Simulation summary

crystal, symmetry, method, volume [Å^3/atom], lab value
FeAl, P213, revTPSS, 13, FeAl (Pm-3m): volume 12.32 Å³/atom (diffraction)
Cu2SiC2O2F6, P-3, r2SCAN+U+rVV10, 17, -